Simulation summary

AuBiCl4 (space group Cmmm) by r2SCAN+D3(BJ) → crystal density 5.317 g/cm3, mean nearest-neighbour (NN) spacing 2.673 Å, a-axis length 8.781 Å, lattice parameter b 9.752 Å, unit-cell parameter c 3.996 Å, first-shell ⟨d⟩ at the Cl site 2.685 Å
Nb2MoCN2 (space group P3m1) by PBEsol → crystal density 8.468 g/cm3, mean nearest-neighbour (NN) spacing 2.187 Å, a-axis length 2.923 Å, unit-cell parameter c 8.530 Å, ⟨d_NN⟩ (Mo site, 6-fold coordination) 2.171 Å
potassium bismuth oxide (KBiO2) (space group P63/mmc) by PBE → crystal density 5.402 g/cm3, mean nearest-neighbour (NN) spacing 2.449 Å, a-axis length 3.683 Å, unit-cell parameter c 14.66 Å, ⟨d_NN⟩ (K site, 2-fold coordination) 2.452 Å
lithium sodium cobalt oxide (LiNaCo2O4) (space group C2/m) by PBEsol → crystal density 5.084 g/cm3, mean nearest-neighbour (NN) spacing 1.974 Å, a-axis length 9.909 Å, lattice parameter b 2.855 Å, unit-cell parameter c 4.957 Å, conventional-cell β 99.43 degrees
damiaoite (PtIn2), -1% biaxial strain in the (001) plane by PBEsol → crystal density 10.98 g/cm3, mean nearest-neighbour (NN) spacing 2.753 Å, min. Pt–1NN distance 2.753 Å, maximum first-shell Pt–neighbour separation r_max 2.753 Å, out-of-plane strain ε_⊥ for the (001) orientation 1.268 %; vs measured: unstrained PtIn2 (damiaoite, Fm-3m): density 10.94 g/cm³ (given as specific gravity)
rutile germanium dioxide (space group P42/mnm) by PBE → crystal density 5.940 g/cm3, mean nearest-neighbour (NN) spacing 1.899 Å, a-axis length 4.487 Å, unit-cell parameter c 2.905 Å, ⟨d_NN⟩ (Ge site, 6-fold coordination) 1.916 Å; vs measured: density 6.239 g/cm³ (tetragonal, 298 K), a = 4.396 Å (298 K, X-ray powder diffraction)
lead zirconium tin oxide (Pb2ZrSnO6) (space group P4mm), P4mm order with 67% unlike pairs by PBE → crystal density 8.206 g/cm3, mean nearest-neighbour (NN) spacing 2.156 Å
Ba2ZrHfO6 (space group P4/mmm) by PBE → crystal density 7.082 g/cm3, mean nearest-neighbour (NN) spacing 2.278 Å, a-axis length 4.218 Å, unit-cell parameter c 8.439 Å, ⟨d_NN⟩ (Hf site, 6-fold coordination) 2.104 Å